Calculated properties

Zr2TiS3Se3 (R3), -1% uniaxial deformation along [11-20]; HSE06+D3; unit-cell parameter a: 6.292 Å; lattice parameter c: 18.35 Å; calculated density: 4.489 g cm⁻³; average nearest-neighbour interatomic distance: 2.499 Å; shortest S–neighbor distance in the first coordination shell: 2.440 Å; longest S bond length in the first coordination shell: 2.536 Å
C2H8FN4O4P (Cc); rVV10; atomic volume: 9.3 Å3/atom; vs experiment: volume 9.40 Å³/atom (120 K, diffraction)
Ca2Ag3Ga (R-3m); BEEF-vdW; D(E) averaged from about 0.2 eV below to about 0.2 eV above EF: 0.563 states/eV per atom
Hf2PtS4Te2 (P3m1), in the Hf2ZrS4Te2 lattice; HSEsol; calculated band gap: 0.00 eV
Cu2MnGa (Fm-3m), ferromagnetic alignment; r²SCAN (remark: doubtful); atomic volume: 13.1 Å3/atom
MnSnCl6 (P312); r²SCAN (remark: not the ground state; without LO-TO splitting); highest phonon wavenumber at q = 0 (without LO–TO splitting): 299 cm⁻¹
C16 Al2Cu, -0.75% uniaxial deformation along [100]; EAM (force field); strain energy: 0.400 meV atom⁻¹; σ (uniaxial, tension positive): -1.163 GPa
LiCu2AgZrSe4 (P-42m); HSE06; unit-cell parameter a: 5.861 Å; lattice parameter c: 6.172 Å; calculated density: 5.083 g cm⁻³; average nearest-neighbour interatomic distance: 2.541 Å; shortest Ag–neighbor distance in the first coordination shell: 2.704 Å; longest Ag bond length in the first coordination shell: 2.704 Å
Sc4Ru3Pd (I41/amd); LDA; D(E) averaged from about 0.4 eV below to about 0.4 eV above EF: 0.620 states/eV per atom
Au2In4Sn (I4mm); PBEsol; E_form: -0.08 eV/atom
PdNiSn6 (P-1); HSE06; atomic volume: 23.7 Å3/atom
MoFe2B4 (Immm), -2% biaxial strain in the (001) plane; r²SCAN; unit-cell parameter a: 2.943 Å; lattice parameter b: 2.983 Å; lattice parameter c: 12.82 Å; calculated density: 7.403 g cm⁻³; average nearest-neighbour interatomic distance: 1.943 Å; shortest Mo–neighbor distance in the first coordination shell: 2.292 Å; vs experiment: MoFe2B4 (Immm): a = 2.987, b = 3.097, c = 12.75 Å (single crystal, 293 K, single-crystal X-ray diffraction, on the paper's own axes)
K2GeBr4 (I4/mmm); LDA; orientationally averaged effective hole mass (harmonic average): 0.140 mₑ
SrLa2Te2F4 (I4/mmm); r²SCAN; E_form: -3.44 eV/atom
AlInCl6 (C2/c); rev-vdW-DF2; calculated band gap: 3.58 eV
V4ZnC2As (P-6m2), +1.5% uniaxial deformation along [11-20]; mBEEF; D(E) averaged from about 0.2 eV below to about 0.2 eV above EF: 0.546 states/eV per atom
LaPt2SbAs (P4/nmm); PET-OMat-S (machine-learned potential); E_form: -0.93 eV/atom
MoPd3 (R-3m); AM05; atomic volume: 14.6 Å3/atom
Rb2SrSn2Se4 (C2/m), in the Rb2SrSn2S4 lattice; SG4 (remark: doubtful); orientationally averaged effective hole mass (harmonic average): 0.531 mₑ
LiGaC4N4 (P-43m); PBEsol; lowest zone-center optical phonon frequency (negative if imaginary): 55.36 cm⁻¹; ⟨ε∞⟩: 2.052; long-wavelength refractive index n∞ averaged over polarisation directions: 1.433; linear birefringence (e-ray index minus o-ray index): 0.000
Sr2PtLi (R3m); r2SCAN+SOC (remark: doubtful); Fermi velocity averaged over the Fermi surface: 4.255 10⁵ m/s
C8H6S2 (P21/c), shear strain of +3.6% between the [001] and [010] directions; HSE06+D3(BJ); calculated smallest direct gap: 3.466 eV; strain energy: 0.295 meV atom⁻¹; shear stress τ: 0.212 GPa
MgGeO3 (P21/m), +3% uniaxial strain along [010], other dimensions held; rev-vdW-DF2; effective mass of electrons: 0.37 mₑ
ordered In0.375Ga0.625P0.625As0.375 (Pmm2); PBEsol; E_onset (α = 10 μm⁻¹): 1.933 eV; 589 nm reflectivity: 39.82 %; refractive index at a wavelength of 589 nm: 4.294; k (589 nm): 0.718; k (193 nm): 2.608